{"compound": "MgK2ZnH4F2", "space_group": "I4/mmm", "method": "B3LYP", "volume [Å3/atom]": 13.2}
{"compound": "CaCu2Al", "space_group": "No. 194", "method": "r2SCAN", "heat of formation [eV per atom]": -0.28}
{"compound": "HfPtO4", "space_group": "No. 109", "method": "r2SCAN", "electron effective mass [m0]": 1.03}
{"compound": "YCd2NbO6", "space_group": "No. 146", "method": "HSE06", "calculated electronic band gap [eV]": 4.14}
{"compound": "MgZn4O5", "space_group": "No. 166", "method": "mBEEF", "remark": "doubtful", "harmonic mean of the directional hole effective masses [m0]": 1.141}
{"compound": "MgZnTe2", "space_group": "No. 26", "system": "(100) biaxial strain, ε = -2.4%", "method": "HSE06", "calculated electronic band gap [eV]": 2.48}
{"compound": "RuIrNi2Al4", "space_group": "No. 25", "method": "AM05", "heat of formation [eV per atom]": -0.75}
{"compound": "Co2Zn2Ge", "space_group": "No. 164", "method": "r2SCAN", "lowest optical phonon frequency at Γ (imaginary shown as negative) [cm^-1]": 116.6}
{"compound": "InGa2N2As", "space_group": "No. 156", "system": "+3.6% biaxial strain in (10-10), no Poisson relaxation", "method": "SevenNet-l3i5 (machine-learned potential)", "strain energy [meV per atom]": 26.75, "mean biaxial stress (tension positive) [GPa]": 6.520}
{"compound": "Ti6Al2InN3", "space_group": "No. 12", "method": "HSE06", "volume [Å3/atom]": 13.4}
{"compound": "Na2InAsI6", "space_group": "No. 146", "method": "PBEsol", "harmonic mean of the directional hole effective masses [m0]": 0.139, "modulus of rigidity (Hill average) [GPa]": 5.91, "Young's modulus (Voigt–Reuss–Hill average) [GPa]": 15.82, "C11 [GPa]": 22.50, "C12 [GPa]": 12.01}
{"compound": "Ag5InO4", "space_group": "No. 10", "method": "SevenNet-l3i5 (machine-learned potential)", "remark": "doubtful: it relaxed to a cell whose proportions differ from the given one's by over 8%", "lowest optical phonon frequency at Γ (imaginary shown as negative) [cm^-1]": 27.28}
{"compound": "GaAl3As3Sb", "space_group": "Cm", "system": "-1.5% biaxial strain in the (100) plane, other dimensions held", "method": "PBEsol", "lowest optical phonon frequency at Γ (imaginary shown as negative) [cm^-1]": 50.20}
{"compound": "Mg2STe", "space_group": "No. 160", "system": "(0001) biaxial strain, ε = +1.5%", "method": "r2SCAN", "lattice strain Δd/d_0 of the (0001) planes [%]": -1.052}
{"compound": "WO3", "space_group": "P4/nmm", "expt.": "volume = 13.83 Å³/atom (diffraction)", "method": "vdW-DF3-opt1", "volume [Å3/atom]": 14.0}
{"compound": "antiperovskite Sc3InC", "space_group": "No. 221", "method": "PBEsol", "volume [Å3/atom]": 18.2}